First-principles data

Within r2SCAN, AuLa in Cmcm is found to have a density of states within about 0.2 eV of the Fermi level of 0.655 states/eV per atom and a mean Fermi velocity of 4.708 10⁵ m/s. Within r2SCAN, Hf2NbCN2 in P3m1 (on the lattice of Hf2ZrCN2) is found to have a density of states within about 0.2 eV of the Fermi level of 0.296 states/eV per atom, a Drude plasma energy (mean over directions) of 6.211 eV, a Drude plasma energy (in the basal plane) of 6.848 eV, a Drude plasma energy (along c) of 4.684 eV, a resistivity times mean free path, ρλ (mean over directions) of 10.01 10⁻¹⁶ Ω m² and a resistivity times mean free path, ρλ (in the basal plane) of 8.251 10⁻¹⁶ Ω m². When LaH2 (Fm-3m) is measured, the plasma energy is 3.88 eV (film, ellipsometry). Within PBEsol, fluorite-type LaH2 in Fm-3m (2.5 GPa) is found to have a density of states within about 0.2 eV of the Fermi level of 0.309 states/eV per atom, a mean Fermi velocity of 5.185 10⁵ m/s, a Drude plasma energy (mean over directions) of 4.036 eV and a resistivity times mean free path, ρλ (mean over directions) of 16.37 10⁻¹⁶ Ω m². MoRu in P-3m1 was studied in r2SCAN, where its density of states within about 0.2 eV of the Fermi level equals 0.840 states/eV per atom, its mean Fermi velocity equals 4.589 10⁵ m/s, its Drude plasma energy (mean over directions) equals 6.646 eV, its Drude plasma energy (in the basal plane) equals 7.308 eV, its resistivity times mean free path, ρλ (mean over directions) equals 6.492 10⁻¹⁶ Ω m² and its resistivity times mean free path, ρλ (in the basal plane) equals 5.361 10⁻¹⁶ Ω m². Within PBEsol, Heusler ZrCu2Al in Fm-3m is found to have a density of states within about 0.2 eV of the Fermi level of 0.312 states/eV per atom, a mean Fermi velocity of 7.160 10⁵ m/s, a shear modulus (Hill average) of 51.67 GPa, a Young's modulus (Hill average) of 138.1 GPa, an elastic constant C11 of 186.1 GPa and an elastic constant C12 of 118.0 GPa. Within PBEsol, face-centered cubic Ag (ε_biax = -0.75% in the (001) plane) (remark: doubtful) is found to have a density of states within about 0.2 eV of the Fermi level of 0.263 states/eV per atom. Hf3MoN4 in P-6m2 was studied in r2SCAN, where its density of states within about 0.2 eV of the Fermi level equals 0.489 states/eV per atom, its shear modulus (Hill average) equals 129.2 GPa, its Young's modulus (Hill average) equals 337.1 GPa, its elastic constant C11 equals 514.0 GPa, its elastic constant C12 equals 172.4 GPa and its elastic constant C13 equals 169.4 GPa. Within PBE, SnPdMgLi in F-43m is found to have a density of states within about 0.2 eV of the Fermi level of 0.277 states/eV per atom and a mean Fermi velocity of 9.610 10⁵ m/s.